r2SCAN gives NiTe2V2O10 (space group P-1) a highest spin magnetic moment among all atomic sites of 1.670 μ_B.

PBE predicts that wurtzite InAs (space group P63mc, hexagonal) has a cell volume per atom of 29.6 Å³ per atom. In experiments on InAs (F-43m), the volume is 27.79 Å³/atom (diffraction).

PBE gives ordered Sc0.5In0.5N (space group R-3m, rhombohedral) a lowest Γ-point phonon frequency excluding acoustic modes (imaginary reported as negative) of 123.8 cm⁻¹ and a mean high-frequency relative permittivity of 9.253.

PBE+U gives SrFe3Ti4O12 (space group Im-3, cubic) an enthalpy of formation of -2.90 eV per atom.

PBEsol predicts that K2MnS2 (space group Ibam, orthorhombic) (+1.6% uniaxial strain along [100]) has a cell volume per atom of 26.3 Å³ per atom. In experiments on unstrained K2MnS2 (Ibam), the volume is 27.06 Å³/atom (diffraction).

PBEsol predicts that Pt2AuAg (space group C2/m, monoclinic) has a cell volume per atom of 15.8 Å³ per atom.

GFN1-xTB (tight binding) gives Ga4AlAs5 (space group I-4) (-0.8% biaxial strain in the (001) plane) an energy relative to the unstrained structure of 0.764 meV atom⁻¹ and an avg. in-plane stress (+ = tension) of -0.678 GPa.

HSE03 predicts that Sn2S3Te (space group R-3m) (-2% uniaxial strain along [11-20]) (remark: doubtful: the step to a band edge, which was taken from another method's bands, may not hold here) has a theoretical min. direct gap of 0.464 eV.

rigid-ion Morse (force field) predicts that α-PbO2-type SnO2 has a cell volume per atom of 11.8 Å³ per atom. As measured, SnO2 (P42/mnm) has a volume of 11.92 Å³/atom (diffraction).

PBE gives Ti6Ni16Ge7 (space group Fm-3m) a cell volume per atom of 12.7 Å³ per atom.

PBEsol gives Y2O2Te (space group I4/mmm, tetragonal) a D_calc of 6.021 g/cm³, an average nearest-neighbour interatomic distance of 2.459 angstrom, a lattice parameter along the a axis of 3.889 angstrom, a c-axis length of 12.30 angstrom and an average Y-site bond length (4 nearest neighbors) of 2.223 angstrom.

PET-OMat-S (machine-learned potential) predicts that ZnV2O4 (space group I41/amd) (remark: doubtful) has a bulk modulus K of 165 GPa.

r²SCAN+D3(BJ) gives BiSbTe3 (space group P3m1, trigonal) (+3% uniaxial strain along [11-20]) an average lateral strain of -1.045 %.

r2SCAN gives Sr3V2O8 (space group R-3m) (+2.4% uniaxial strain along [0001], other dimensions held) (remark: without LO-TO splitting) a highest optical phonon frequency at Γ of 878 cm⁻¹.

rev-vdW-DF2 gives AlB2N3 (space group Fmm2, orthorhombic) (at 0.5 GPa) (remark: doubtful) a hole effective mass (harmonic mean over directions) of 1.005 m₀.

HSE03 predicts that LiVF4 (space group I41md, tetragonal) has a highest spin magnetic moment among all atomic sites of 1.863 μ_B.

PBEsol predicts that CSi7 (space group R3, rhombohedral) (+0.8% biaxial strain in the (0001) plane) has a cell volume per atom of 15.7 Å³ per atom.

PBE predicts that Ag3PO4 (space group C2/c) (+2% biaxial strain in the (010) plane) has a cell volume per atom of 14.6 Å³ per atom. In the lab, unstrained Ag3PO4 (P-43n) shows a volume of 13.68 Å³/atom (diffraction).

MACE-MPA-0 (machine-learned potential) gives ordered In0.5Ga0.25Al0.25Sb (space group P-42m, tetragonal) (remark: without LO-TO splitting) a highest optical phonon frequency at Γ of 281 cm⁻¹.

PBEsol predicts that NaAuZnO2 (space group I4mm) (at 7.5 GPa) has a lattice parameter along the a axis of 3.276 angstrom, a c-axis length of 12.06 angstrom, a D_calc of 8.147 g/cm³, an average nearest-neighbour interatomic distance of 1.971 angstrom and an average Au-site bond length (5 nearest neighbors) of 2.357 angstrom.

PBEsol gives Pt4Ni4Pd3Si5 (space group Pm, monoclinic) (+2.25% shear strain between [010] and [001]) a DOS within ~0.4 eV of EF of 0.493 states/eV per atom, an energy relative to the unstrained structure of 1.573 meV atom⁻¹ and a stress in shear of 1.651 GPa.

PBE+D3(BJ) predicts that ordered W0.5Mo0.5S2 (space group P-3m1, trigonal) has a cell volume per atom of 17.3 Å³ per atom.

PBE gives SnCSi2O8 (space group C2, monoclinic) (+3% biaxial strain in the (010) plane, other dimensions held) an energy relative to the unstrained structure of 4.976 meV atom⁻¹ and an avg. in-plane stress (+ = tension) of 2.378 GPa.

LDA gives wurtzite Si0.5Ge0.5 (-1.2% uniaxial strain along [0001]) an energy relative to the unstrained structure of 1.858 meV atom⁻¹ and a tension-positive uniaxial stress of -2.427 GPa.

PBEsol gives Ni5Ge3 (space group C2/c, monoclinic) (at 5 GPa) a DOS within ~0.4 eV of EF of 0.514 states/eV per atom.

PBEsol gives a two-dimensional crystal of ReMoSe4 a theoretical band gap Eg of 0.00 eV.

r2SCAN predicts that La3YMn2O8 (space group P4mm) has a highest spin magnetic moment among all atomic sites of 4.330 μ_B.

PBE gives SrTi2HfO6 (space group R32, rhombohedral) (at 6 GPa) a theoretical band gap Eg of 0.00 eV.

PBEsol gives ordered SrZr0.5Hf0.5O3 (space group Pmm2, orthorhombic) (on the lattice of Sr2ZrTiO6) an average nearest-neighbour interatomic distance of 2.117 angstrom and an average Hf-site bond length (5 nearest neighbors) of 1.999 angstrom.

PBEsol+U predicts that Ni2SiO4 spinel (spins alternating (001) planes) (remark: doubtful: it includes the strain energy of another functional's geometry) has a total energy relative to the FM-initialised calculation of 9.92 meV per Ni atom.

r2SCAN gives ordered Ta0.75Nb0.25NO (space group Cm, monoclinic) (-3% biaxial strain in the (100) plane) (remark: doubtful) an electron band mass of 0.68 m₀.

MACE-MPA-0 (machine-learned potential) gives MnHg2Ge2 (space group Fmmm) (remark: not the ground state) a lowest Γ-point phonon frequency excluding acoustic modes (imaginary reported as negative) of 34.55 cm⁻¹.